Calculated properties

InAlSe2 [I4/mcm, no. 140]
functional: r2SCAN meta-GGA
average volume per atom: 26 Å³/atom

double perovskite Ba2CoMoO6
functional: r2SCAN+U
average volume per atom: 13 Å³/atom
expt.: volume 13.22 Å³/atom (diffraction)